Computed values

When Cd3HgZn2S6 [Cm] is calculated with PET-OMAD-S (machine-learned potential), the mean atomic volume is 22.9 A^3/atom.
We ran PBE on ordered In0.75Al0.25As [Cm, #8] (uniaxial strain ∥ [100]: -1%) and found that its mean atomic volume is 27.7 A^3/atom.
When ordered Hg0.75Zn0.25Se0.5Te0.25S0.25 [Pm, #6] ((001)-plane biaxial strain: +2%) is calculated with WC, the mean atomic volume is 28.4 A^3/atom.
When Mg4VN4 [P-43m, #215] ((001)-plane biaxial strain: -1.2%) is calculated with MACE-MPA-0 (machine-learned potential), the mean atomic volume is 12.1 A^3/atom.
We ran PET-MAD-S 1.6 (machine-learned potential) on ordered Sn0.125Si0.375Ge0.5 [P-4m2, #115] (uniaxial strain ∥ [001]: +0.8%) and found that its mean atomic volume is 23.2 A^3/atom.
When cubic InP [F-43m, #216] ((001)-plane biaxial strain: +1%) is calculated with PBEsol, the mean atomic volume is 25.5 A^3/atom. Experimentally, unstrained InP (F-43m) has a volume of 25.41 Å³/atom (diffraction).
We ran PBE on LaAlSi [I4_1md, #109] and found that its mean atomic volume is 22.9 A^3/atom.
When ErFe6Ga6 [Immm, #71] is calculated with PBE, the mean atomic volume is 14.2 A^3/atom.
When PbSiP2 [P3m1] (-1% biaxial strain in the (0001) plane) is calculated with PBE+D3(BJ), the mean atomic volume is 24.9 A^3/atom.
We ran PBE on PdNiGe2 [P2_1/m, #11] and found that its mean atomic volume is 15.3 A^3/atom.
When LaBiAl2O6 [P4/nbm, #125] is calculated with LDA, the mean atomic volume is 10.5 A^3/atom.
When GaAl2P2As [Cm] is calculated with PBEsol, the mean atomic volume is 21.1 A^3/atom.
When MoAl3 [I4/mmm, #139] (uniaxial strain ∥ [110]: +0.8%) is calculated with PBE, the mean atomic volume is 15.3 A^3/atom. In experiments on unstrained MoAl3 (Cm), the volume is 15.11 Å³/atom (diffraction).
We ran PET-MAD-S 1.6+D3(BJ) (machine-learned potential) on w-AlN and found that its mean atomic volume is 10.3 A^3/atom. As measured, AlN (P63mc) has a volume of 10.43 Å³/atom (diffraction).
We ran PBE on MgAg4Sb2 [R-3m, #166] and found that its mean atomic volume is 21.3 A^3/atom.
We ran MACE-MPA-0 (machine-learned potential) on Sc3InN4 [Pm-3m] (at 5 GPa) and found that its mean atomic volume is 11.5 A^3/atom.